First-principles data

HSEsol run on monoclinic C1 Hf6 Ni2 O1 in #12 finished: mean density of states in a window of roughly ±0.4 eV centred on E_F = 0.358 states/eV per atom
r²SCAN run on tetragonal Al2 Fe1 Pd1 (110) in #123, d_slab = 4.1 Å (remark: doubtful: it includes the strain energy of another functional's geometry) finished: surface energy = 1.5 J m-2
PBEsol run on W4Rh5Zn in P4/mmm, (101) surface, 8.2 Å film finished: mean density of states in a window of roughly ±0.2 eV centred on E_F = 0.759 states/eV per atom
HSE06 run on Mo2S3Te in Pmc21, neutral S vacancy (site 3 of 3), 24-atom cell, from the pure elements (remark: doubtful: it includes the strain energy of another functional's geometry) finished: defect formation energy = 3.1 eV
r²SCAN+D3(BJ) run on trigonal Au1 Sb4 Te7 in #164, lead on the antimony site (Pb_Sb) (site 2 of 2), 1 in every 12 substituted finished: mean density of states in a window of roughly ±0.4 eV centred on E_F = 0.381 states/eV per atom
LDA run on rhombohedral As1 Ba2 Pd6 Si1 (10-10) in #166, d_slab = 7.7 Å finished: E_vac − E_VBM = 3.5 eV
HSE06 run on hexagonal Te1 Zn1 in #181, mercury on the zinc site (Hg_Zn), doped with 3.7% mercury finished: theoretical max. energy gap near E_F = 1.175 eV, theoretical E_gap (HOMO-LUMO) = 1.175 eV; vs experiment: undoped Te1 Zn1 (sphalerite, F-43m): band gap = 2.25 eV (at Γ)
r²SCAN run on monoclinic As1 In6 P2 Sb3 in #6, neutral antimony antisite on the indium site (Sb_In) (site 6 of 6), calculated in a cell of 24 atoms finished: average outward displacement of the defect's nearest neighbors = 0.098 Å, largest atomic shift in the host crystal = 0.350 Å
TASK run on trigonal Ag2 Sr1 Te2 (11-20) in #164, d_slab = 13.9 Å finished: E_vac − E_CBM = 2.0 eV
PBEsol+SOC run on trigonal Bi2 Ce1 Li3 (10-10) in #164, d_slab = 12.1 Å finished: total magnetic moment per atom = 0.2 Bohr magnetons per atom
PBEsol run on Y4PtAu3 in Pmm2, neutral Pt vacancy, 32-atom cell finished: mean density of states in a window of roughly ±0.4 eV centred on E_F = 0.705 states/eV per atom
HSE06 run on CaCu2O3 in Pmmn finished: mean density of states in a window of roughly ±0.4 eV centred on E_F = 0.200 states/eV per atom
PBEsol run on monoclinic C2 Co1 Cr4 Ir3 in #8 finished: mean density of states in a window of roughly ±0.4 eV centred on E_F = 0.907 states/eV per atom, spin polarization around the Fermi energy = -0.38 %, mixing energy relative to Cr2Ir2C and Cr2Co2C in the R-3m structure = -6.203 meV atom⁻¹
r²SCAN+SOC run on tetragonal Au1 Ga1 Zn4 (110) in #123, d_slab = 9.7 Å finished: surface energy = 0.5 J m-2
TM run on Sc3MoN4 in P2/c, neutral Mo vacancy, 32-atom cell, from the pure elements (remark: doubtful: it includes the strain energy of another functional's geometry) finished: defect formation energy = 3.4 eV
N12 run on rhombohedral In2 O5 Zn2 (11-20) in #160, d_slab = 5.2 Å finished: E_vac − E_CBM = 4.3 eV
r²SCAN+rVV10 run on orthorhombic Li3 Mn1 O4 in #31, fluorine on the oxygen site (F_O) (site 1 of 3), doped with 12.5% fluorine finished: theoretical max. energy gap near E_F = 1.595 eV, theoretical E_gap (HOMO-LUMO) = 1.595 eV
HSE06 run on monoclinic C1 Mo2 N3 Nb2 (110) in #10, d_slab = 10.2 Å finished: mean density of states in a window of roughly ±0.2 eV centred on E_F = 0.306 states/eV per atom
LC-ωPBE run on trigonal C5 K3 Pd3 Rb3 Si1 in #157, near pair finished: theoretical max. energy gap near E_F = 5.612 eV, theoretical E_gap (HOMO-LUMO) = 5.612 eV
HSE06 run on hexagonal ordered Sc1.5Al0.5N in #194, arsenic on the nitrogen site (As_N), 1 in every 16 substituted finished: mean density of states in a window of roughly ±0.4 eV centred on E_F = 0.260 states/eV per atom
LDA run on monoclinic Al1 Cu2 Pt1 in #12, neutral copper antisite on the aluminum site (Cu_Al), calculated in a cell of 36 atoms finished: mean density of states in a window of roughly ±0.4 eV centred on E_F = 0.308 states/eV per atom
optB88-vdW run on cubic ordered Hf0.5Zr0.5Ir2 in #216 finished: mean atomic volume = 17 Å³ per atom
r²SCAN run on orthorhombic ordered Al2Te0.5S2.5 in #44 finished: mixing energy relative to Al2S3 and Al2Te3 in the I41md structure = -15.92 meV atom⁻¹
r²SCAN+D3(BJ) run on trigonal Hf2 S4 Se2 Ta1 in #164, tellurium on the sulfur site (Te_S) (site 1 of 2), doped with 6.25% tellurium finished: lattice parameter a = 3.594 Å, length of lattice vector c = 18.30 Å, average bond length at the dopant site (3 nearest neighbors) = 2.850 Å, relative change in mean atomic volume = 2.267 %
BEEF-vdW run on cubic Li1 O2 in #205 finished: mean atomic volume = 10 Å³ per atom; vs experiment: Li1 O2 (Fm-3m): volume = 8.59 Å³/atom (diffraction)
r²SCAN run on chalcopyrite CuGaTe2 in I-42d, Co substituting for Cu, 1 in 8 finished: net spin magnetization integrated over the cell = 2 μB, highest spin moment of any atom = 1.862 μB
PET-MAD-S 1.6 (machine-learned potential) run on rhombohedral ordered Hf0.5Zr0.25Ti0.25N in #166 (remark: without LO-TO splitting) finished: highest optical phonon frequency at Γ = 547 1/cm
HSE06 run on orthorhombic Ag3 Au2 Cu2 in #65 (remark: doubtful: it includes the strain energy of another functional's geometry) finished: ΔH_f = 0.0 eV per atom
PBEsol run on orthorhombic Al5 Ga1 P3 Sb3 in #25, nitrogen on the phosphorus site (N_P) (site 2 of 2), 1 in every 6 substituted finished: energy of substitution = 0.0 eV
PBEsol run on trigonal Pb2 S1 Se2 Sn1 in #164 finished: lowest optical phonon frequency at Γ (imaginary shown as negative) = 42.98 1/cm
rVV10 run on trigonal P1 Pt2 Se15 Sn4 Ta2 in #156, dopants far apart (remark: doubtful: the reference from which the result counts may be unsound) finished: pair association energy (negative favors association) = 0.210 eV
PBEsol run on rhombohedral O3 Ti1 Y1 in #161 finished: mixing energy relative to Ti2O3 and Y2O3 in the R-3c structure = 31.85 meV atom⁻¹, ν_H = 0.317, isotropic aggregate V_P = 7.006 km/s, transverse sound velocity v_t of the polycrystalline aggregate = 3.626 km/s, Debye temperature from elastic constants = 532.0 K